Computed values

compound & symmetry & case & theory & heat of formation [eV/atom] & experiment \\
\hline
lanthanum chromite & R-3c & - & r2SCAN+U & -3.20 & LaCrO3 (Pnma): formation enthalpy -3.184 eV/atom (298.15 K, from solid-state cell emf measured at 875-1175 K) \\
AlRh$_4$Mg$_3$ & No. 229 & - & r2SCAN & -0.68 & - \\
SrCdHf2N4 & R-3m & - & r2SCAN+rVV10 & -1.35 & - \\
Bi7Te & C2/m & no spin & r2SCAN+rVV10 & -0.01 & - \\
Sn$_4$AsSe$_3$ & No. 166 & - & PBEsol & -0.32 & - \\
Au$_9$RhHo$_5$ & No. 107 & - & r2SCAN & -0.91 & - \\
CoNiSi & C2/m & no spin & r2SCAN & -0.34 & - \\
Ru$_2$TiLa$_6$N$_9$ & No. 71 & - & r2SCAN & -1.27 & - \\